MoSiC2 in P3m1, (10-10) biaxial strain, ε = +1%
functional: r²SCAN+SOC
Fermi velocity averaged over the Fermi surface: 3.675 10⁵ m/s
E_strain: 3.229 meV atom⁻¹
⟨σ_∥⟩ (tension positive): 4.408 GPa

SrCrBO4 in Ccc2
functional: r2SCAN meta-GGA
magnetic moment: 0.43 μ_B/atom

chalcopyrite MgSiN2 in I-42d
functional: PW91
formation energy from the elements: -1.14 eV per atom

Li4MgZnSiGeO8 in Pm, at 1.5 GPa
functional: r²SCAN+D3(BJ)
calculated E_g: 4.62 eV

HfSeTe, free-standing 2D crystal
functional: DFT (PBE)
mean nearest-neighbour distance: 2.771 Å
thickness between the outermost atoms: 3.519 Å
lattice constant a: 3.787 Å
mean distance d_avg of the 6 nearest atoms from the Hf site: 2.810 Å

Au in Fm-3m
functional: r2SCAN meta-GGA
elastic constant C44: 26.64 GPa
polycrystalline Poisson's ratio ν (Hill average): 0.442
polycrystalline longitudinal sound velocity: 3.111 km/s
aggregate shear-wave velocity V_S: 1.004 km/s
elastic-constant Debye temperature T_D: 131.0 K
measured: C44 42 GPa (fcc), Poisson's ratio 0.42, longitudinal speed of sound 3.24 km/s (polycrystal, 295 K), transverse speed of sound 1200 m/s (293 K, hard drawn), Debye temperature 165 K (low-temperature value)

Ge2CO2, free-standing 2D crystal, ε_biax = +3% in plane
functional: PBE+D3(BJ)
E_vac − E_CBM: 5.92 eV

Ba2CdGeO5 in Pmm2
functional: MACE-MPA-0 (machine-learned potential)
remark: without LO-TO splitting
highest phonon wavenumber at q = 0 (without LO–TO splitting): 743 cm-1

Mn3ZnTe4 in P-43m
functional: r2SCAN meta-GGA
formation energy from the elements: -0.56 eV per atom

B12PbSn in P4/mmm, external pressure of 3 GPa
functional: DFT (PBE)
lattice constant a: 4.184 Å
unit-cell edge length c: 8.369 Å
volumetric mass density: 5.163 g/cc
mean nearest-neighbour distance: 1.891 Å
minimum first-shell coordination distance d_min of B: 1.686 Å
distance from boron to the furthest atom in its first coordination sphere: 1.764 Å

Mn2Fe5 in R-3m, +4.5% strain along [0001], no Poisson relaxation
functional: DFT-LDA
remark: doubtful
calculated E_g: 0.00 eV

Y3ScO6 in R3
functional: GW (G0W0 from PBE)
calculated E_g: 6.19 eV